Computed values

* RbGaCuN$_{2}$ (space group P$\bar{4}$m2), +2% uniaxial strain along [001]: PBE+D3(BJ)+SOC density of states within about 0.2 eV of the Fermi level 0.795 states/eV per atom
* Fe$_{3}$Co$_{2}$Ni (space group Cmmm), -3% uniaxial strain along [100]: PBEsol density of states within about 0.2 eV of the Fermi level 0.966 states/eV per atom, spin polarisation near the Fermi level -61.57 %, largest spin moment on one atom 2.620 μB, energy relative to the unstrained cell 3.241 meV/atom, uniaxial stress, positive in tension -2.461 GPa
* hcp nickel (space group P6$_{3}$/mmc), +1.5% biaxial strain in the (0001) plane: rSCAN density of states within about 0.2 eV of the Fermi level 1.956 states/eV per atom, spin polarisation near the Fermi level -85.76 %, largest spin moment on one atom 0.733 μB; vs experiment: unstrained Ni (Fm-3m): ordered moment = 0.62 μB (for Ni, neutron scattering)
* InFeCrO$_{4}$ (space group R3m): MS2 density of states within about 0.2 eV of the Fermi level 0.649 states/eV per atom, spin polarisation near the Fermi level -60.84 %, largest spin moment on one atom 3.775 μB
* KLaRu$_{2}$O$_{6}$ (space group P4/mmm), +2.4% shear strain between [110] and [001]: AM05 density of states within about 0.2 eV of the Fermi level 0.702 states/eV per atom
* MgNi$_{2}$Sn (space group Fm$\bar{3}$m): LAK density of states within about 0.2 eV of the Fermi level 0.513 states/eV per atom, mean Fermi velocity 6.348 10⁵ m/s
* Nb$_{5}$C$_{2}$Ge$_{2}$Sn (space group R3m): PBEsol density of states within about 0.2 eV of the Fermi level 0.739 states/eV per atom
* α-Ti (space group P63/mmc): r2SCAN density of states within about 0.2 eV of the Fermi level 0.837 states/eV per atom, mean Fermi velocity 3.338 10⁵ m/s
* Ru$_{3}$Zr$_{2}$N$_{5}$ (space group R$\bar{3}$m): r2SCAN density of states within about 0.2 eV of the Fermi level 0.360 states/eV per atom
* Ca$_{2}$In$_{3}$As$_{3}$ (space group P4mm): PBEsol density of states within about 0.2 eV of the Fermi level 0.281 states/eV per atom
* HfFeGe (space group P-62m), -3% biaxial strain in the (10-10) plane, other dimensions held: PBEsol density of states within about 0.2 eV of the Fermi level 0.524 states/eV per atom, mean in-plane stress, positive in tension -15.18 GPa
* lanthanum hexaboride (space group Pm$\bar{3}$m), -1.5% biaxial strain in the (001) plane: MS2 density of states within about 0.2 eV of the Fermi level 0.122 states/eV per atom
* ordered Hf$_{0.4}$Zr$_{0.6}$N (space group I4/mmm): PBE density of states within about 0.2 eV of the Fermi level 0.316 states/eV per atom
* KGdRu$_{2}$S$_{6}$ (space group P4/mmm): r2SCAN density of states within about 0.2 eV of the Fermi level 0.740 states/eV per atom, spin polarisation near the Fermi level -5.34 %
* VMo$_{2}$CrN$_{4}$ (space group P$\bar{6}$m2), +5.4% shear strain between [11-20] and [0001]: rSCAN density of states within about 0.2 eV of the Fermi level 0.451 states/eV per atom
* rock salt indium nitride (space group Fm$\bar{3}$m): PBE (remark: doubtful) density of states within about 0.2 eV of the Fermi level 0.024 states/eV per atom
* Nb4CN3 (space group P-3m1), -1.6% biaxial strain in the (11-20) plane: PBE density of states within about 0.2 eV of the Fermi level 0.303 states/eV per atom, energy relative to the unstrained cell 11.56 meV/atom, mean in-plane stress, positive in tension -10.83 GPa
* SnPtSe$_{4}$ (space group P2/m), at 6 GPa: PBE+D3(BJ) density of states within about 0.2 eV of the Fermi level 0.176 states/eV per atom
* fcc iridium: LDA density of states within about 0.2 eV of the Fermi level 0.881 states/eV per atom, shear modulus (Hill average) 252.5 GPa, Young's modulus (Hill average) 626.7 GPa, elastic constant C11 672.4 GPa, elastic constant C12 269.1 GPa, elastic constant C44 293.4 GPa; vs experiment: shear modulus = 208 GPa (293 K), Young's modulus = 527 GPa (dynamic), C11 = 580 GPa (single crystal, 300 K), C12 = 242 GPa (fcc, 298 K), C44 = 256 GPa (single crystal, 300 K)
* Ge2Al2Te5 (space group P-3m1): LDA (remark: doubtful) density of states within about 0.2 eV of the Fermi level 0.146 states/eV per atom
* anti-NiAs-type niobium nitride: PBE density of states within about 0.2 eV of the Fermi level 0.205 states/eV per atom, mean Fermi velocity 4.462 10⁵ m/s, energy relative to the WC type structure 22.67 meV/atom
* InGaNAs (space group P3m1), +2.4% uniaxial strain along [11-20], other dimensions held: PW91 density of states within about 0.2 eV of the Fermi level 0.121 states/eV per atom
* Pb$_{5}$C$_{4}$Ge (space group R3m): optB88-vdW density of states within about 0.2 eV of the Fermi level 0.189 states/eV per atom
* Si7C (space group P-43m), -1.6% biaxial strain in the (111) plane: optB88-vdW density of states within about 0.2 eV of the Fermi level 0.044 states/eV per atom